Crystal  Space group  Case  Functional  Remark  Result  expt.
rhombohedral cadmium magnesium telluride (Cd$_{3}$Mg$_{2}$Te$_{5}$)  #160  -  GGA-PBEsol  -  lowest zone-centre optic mode frequency (negative when imaginary) 21.32 cm-1; mean κ$_{lat}$ (T = 300 K) 4.569 W m⁻¹ K⁻¹; in-plane (⊥ c) lattice thermal conductivity at 300 K 5.102 W m⁻¹ K⁻¹; lattice thermal conductivity (κ$_{xx}$ + κ$_{yy}$ + κ$_{zz}$)/3 at 300 K with one isotope per element 4.648 W m⁻¹ K⁻¹  -
tetragonal barium magnesium antimonide (BaMg$_{2}$Sb$_{2}$)  #139  -  DFT-LDA  -  cell volume per atom 28.7 Å3/atom  BaMg2Sb2 (P-3m1): volume = 31.92 Å³/atom (diffraction)
Cu₂Ga₂LaSc  P-3m1  at 3 gigapascals  GGA-PBEsol  without LO-TO splitting  top zone-centre optical mode 245 cm-1  -
tetragonal BeCuAgGeTe$_{4}$  #82  -  DFT-LDA  -  density of states within about 0.4 eV of the Fermi energy 0.327 states/eV per atom  -
monoclinic bismuth selenide bromide (BiSeBr)  #11  +3.38% shear, axes [010] and [100]  DFT-LDA  -  computed band gap 1.11 eV  unstrained BiSeBr (Pnma): optical gap = 1.54 eV (light polarised E perpendicular to c)
Pt2CuLi  Pmmm  on the lattice of Pt2CuZn  WC  -  density of states within about 0.2 eV of the Fermi energy 0.771 states/eV per atom; mean magnitude of the group velocity on the Fermi surface 3.821 10⁵ m/s  -
orthorhombic cesium rubidium bromide (Cs$_{3}$RbBr$_{4}$)  #65  +1% uniaxial deformation along [001]  r²SCAN  -  maximum first-shell Cs–neighbour separation r$_{max}$ 3.688 Å; average lateral strain -0.366 %  -
monoclinic Mg$_{3}$BiClI$_{2}$  #6  -  LDA+SOC  without LO-TO splitting  top zone-centre optical mode 292 cm-1  -
wolframite-type gallium orthotantalate  -  +0.5% uniaxial deformation along [100]  GGA-PBEsol  -  lowest zone-centre optic mode frequency (negative when imaginary) 113.3 cm-1; mean clamped-ion dielectric constant 5.078; long-wavelength refractive index n$_{∞}$ averaged over polarisation directions 2.253  -
tetragonal Pb$_{4}$CdS$_{3}$Se$_{2}$  #107  (110) biaxial strain, ε = +2.25%  GGA-PBEsol  without LO-TO splitting  top zone-centre optical mode 201 cm-1  -
LaPd2GeSi  I4mm  -  r²SCAN  -  lowest zone-centre optic mode frequency (negative when imaginary) 76.58 cm-1  -
cubic magnesium yttrium nitride (MgY$_{3}$N)  #221  -  HSEsol  -  bulk modulus B 78 GPa  -